Computed values

At the LDA level, TaNbO5 (Pmn21) (-3% biaxial strain in the (001) plane) shows a lattice constant a of 3.697 angstrom, a unit-cell edge length b of 3.752 angstrom, a lattice constant c of 13.24 angstrom, a ρ of 6.402 g cm⁻³, a mean nearest-neighbor separation of 1.889 angstrom and a minimum first-shell coordination distance d$_{min}$ of Nb of 1.840 angstrom.
According to PET-OMat-S (machine-learned potential), intermetallic Ga$_{2}$Cu (P$\bar{3}$m1) has a V/N of 15.7 A^3/atom. Measurements on Ga2Cu (P4/mmm) find a volume of 15.59 Å³/atom (diffraction).
According to PBE, intermetallic Mg$_{10}$CdPb (P$\bar{6}$2m) has a V/N of 23.2 A^3/atom.
According to vdW-DF-cx, Ta$_{2}$Nb$_{4}$AsP$_{5}$ (Imm2) (under biaxial strain of +1.5% in the (001) plane, other dimensions fixed) has a theoretical electronic band gap of 0.00 eV.
According to r2SCAN, intermetallic CoCu (R$\bar{3}$m) (remark: doubtful: it includes the strain energy of another functional's geometry) has a formation enthalpy of 0.11 eV per atom.
At the PET-OMat-S (machine-learned potential) level, Sc2AlN3 (P-3m1) shows a V/N of 10.5 A^3/atom.
According to PET-OMat-S (machine-learned potential), intermetallic RbMgNdHg (F$\bar{4}$3m) (remark: not the ground state; without LO-TO splitting) has a highest optical phonon frequency at Γ of 150 1/cm.
At the HSE06@PBE level, zinc cadmium telluride (ZnCdTe$_{2}$) (P$\bar{4}$m2) (under an applied pressure of 1.5 GPa) shows a theoretical lowest direct band-gap energy E$_{dir}$ of 1.708 eV.
At the PET-OMAD-S (machine-learned potential) level, HP3-SiS$_{2}$ shows a min. optical phonon freq. at Γ (imag. as negative) of 112.5 1/cm.
At the PBE level, A15 Mo$_{3}$Si shows a N(E) within ~0.2 eV of E$_{F}$ of 0.489 states/eV per atom.
According to BLYP, scandium indium gallium nitride (Sc$_{2}$In$_{2}$GaN$_{5}$) (R3m) (under biaxial strain of +1.5% in the (0001) plane, other dimensions fixed) has an orientationally averaged effective hole mass (harmonic average) of 0.675 mₑ, a total energy per atom referenced to zero strain of 6.806 meV per atom and a ⟨σ$_{∥}$⟩ (tension positive) of 5.694 GPa.
At the LDA level, tetragonal Cu$_{2}$S (+1% axial strain in the [110] direction) shows a theoretical lowest direct band-gap energy E$_{dir}$ of 0.808 eV. When Cu2S (monoclinic low chalcocite, P21/c) is measured, the smallest direct gap is 1.28 eV (nanostructure, film, UV-visible reflectance).